| Formula | Symmetry | Case | Theory | Remark | Result | experiment |
|---|---|---|---|---|---|---|
| tetragonal Pb2ZrTiO6 | P4mm, No. 99 | - | r2SCAN+rVV10 | - | calculated band gap Eg 2.8 eV | - |
| ZnBeTe2 | P-4m2 | - | strained cells' stresses (r2SCAN+rVV10) | - | longitudinal modulus used as AMSET input 99 GPa | - |
| L21 Ru2FeSn | - | - | r2SCAN | - | B0 219 GPa | - |
| monoclinic Cu2CdSiTe2S2 | C2, No. 5 | - | HSE06 | - | HSE06 BTE lattice thermal conductivity κL in the best-conducting direction at 300 K 3.64 W/(m·K) | - |
| trigonal CaMg2As2 | P-3m1, No. 164 | - | r2SCAN with the gap of HSE06, with independent particles | - | maximum principal index of refraction at λ = 1310 nm 2.90 | - |
| cubic MgS | F-43m, No. 216 | - | r2SCAN+rVV10 | - | a-axis lattice thermal conductivity at 300 K (r2SCAN, phonon BTE) 41.97 W/(m·K); component of the lattice thermal conductivity tensor along b at 300 K (DFT-r2SCAN, BTE) 41.97 W/(m·K); c-axis phonon thermal conductivity κph at T = 300 K (Boltzmann transport equation, r²SCAN meta-GGA) 41.97 W/(m·K); MFP below which phonons contribute 50% of κ_lat at 300 K (r²SCAN, BTE) 61.9 nm; directionally averaged lattice thermal conductivity κl at 300 K for a monoisotopic composition (Peierls–Boltzmann equation, r2SCAN) 44.35 W/(m·K); four-phonon (4ph) share of scattering among the phonons responsible for heat transport at 300 K from the Peierls–Boltzmann equation in r2SCAN 11.9 % | - |
| double perovskite Sr2CaUO6 | - | - | r2SCAN | - | a-axis lattice thermal conductivity at 300 K (r2SCAN, phonon BTE) 3.15 W/(m·K); component of the lattice thermal conductivity tensor along b at 300 K (DFT-r2SCAN, BTE) 2.73 W/(m·K); c-axis phonon thermal conductivity κph at T = 300 K (Boltzmann transport equation, r²SCAN meta-GGA) 2.91 W/(m·K); MFP below which phonons contribute 50% of κ_lat at 300 K (r²SCAN, BTE) 38.6 nm; directionally averaged lattice thermal conductivity κl at 300 K for a monoisotopic composition (Peierls–Boltzmann equation, r2SCAN) 2.96 W/(m·K); four-phonon (4ph) share of scattering among the phonons responsible for heat transport at 300 K from the Peierls–Boltzmann equation in r2SCAN 14.0 % | - |
| In3Se2 | R-3m | - | r2SCAN+rVV10 | - | signed spin polarisation of the current (majority +, minority −) 0.00 %; RMS Fermi velocity vF,rms 7.53 10⁵ m/s; minimum directional plasma frequency 3.60 eV; ρλ figure of merit 27.6 10⁻¹⁶ Ω m²; ρ0λ along the optimal transport axis 26.8 10⁻¹⁶ Ω m²; worst-axis ρλ product 29.2 10⁻¹⁶ Ω m² | - |
| orthorhombic Li3Pd4Sn11 | Amm2, No. 38 | - | r2SCAN | - | calculated band gap Eg 0.0 eV | - |
| orthorhombic Sr3As4 | Fdd2, No. 43 | - | r2SCAN+rVV10 | - | lattice contribution to the thermal conductivity at 300 K, maximized over direction (Boltzmann equation, r2SCAN functional) 1.96 W/(m·K) | - |
| orthorhombic LiCdPO4 | Pna21, No. 33 | - | r2SCAN | - | shear modulus μ 35 GPa; modulus of elasticity 92 GPa | - |
| tetragonal YOs2Si2 | I4/mmm, No. 139 | (001) surface | r2SCAN | - | electron work function 2.5 eV | - |
| monoclinic CsHg2Cl5 | P21/m, No. 11 | - | r2SCAN+rVV10 | - | frequency of the lowest-lying optic mode at the zone centre 23 1/cm; highest zone-centre phonon wavenumber with the longitudinal-optical (LO) correction 358 1/cm | - |
| Hf5Cu3 | P4/mmm | - | r2SCAN | the magnetic order is undecided | largest atomic magnetic moment 0.18 Bohr magnetons; Js 0.03 T; Fermi-level spin polarization magnitude 4 %; lowest energy among non-FM spin configurations, referenced to FM 1 meV per magnetic atom | - |
| hexagonal CdSe | P6222, No. 180 | - | HSE06+D3 | - | calculated band gap Eg 0.9 eV | CdSe (hexagonal, point group 6mm): band gap 1.67 eV (single crystal, 298 K, direct) |
| rhombohedral ordered Mg0.5Hg0.5O | R-3m, No. 166 | (01-12) surface | r2SCAN | - | ionization potential (IP) 6.1 eV | - |
| ZrSnGe | Cmcm | - | r2SCAN | - | shear modulus μ 55 GPa; modulus of elasticity 138 GPa | - |
| tetragonal Ba2OTe | P4/nmm, No. 129 | - | HSEsol | - | calculated direct band gap 1.52 eV; bandgap calculated with spin–orbit coupling (SOC) 1.37 eV; density ρ 4.86 g cm⁻³; energy relative to competing phases 233 meV per atom | band gap 2.93 eV (single crystal, optical absorption edge), optical gap 3.0 eV (approximate value) |
| tetragonal Ca2AgGaTe4 | I-42m, No. 121 | - | HSE06 | - | calculated direct band gap 2.23 eV | - |
| monoclinic Sc5CO5 | C2/m, No. 12 | - | r2SCAN | - | λ × mean-squared phonon energy from r2SCAN (SOC correction included, if any) 593 meV²; logarithmic average phonon frequency ω_log 41.9 meV | - |
| orthorhombic Ba2Sr2CaTi5O15 | Amm2, No. 38 | (011) surface | r2SCAN | - | E_surf 1.2 J/m² | - |
| tetragonal TiSn2O4 | P42/mbc, No. 135 | - | r2SCAN, of the electrons alone, at long wavelengths | - | optical anisotropy Δn 0.053; optical index n 2.546 | - |
| C14 TaFe2 | - | - | r2SCAN | - | formation enthalpy -0.1 eV atom⁻¹ | formation enthalpy -13.8 kcal/mol, or -0.199 eV/atom (298 K) |
| hexagonal V5Si3N | P63/mcm, No. 193 | (11-21) surface | r2SCAN | - | E_surf 2.5 J/m² | - |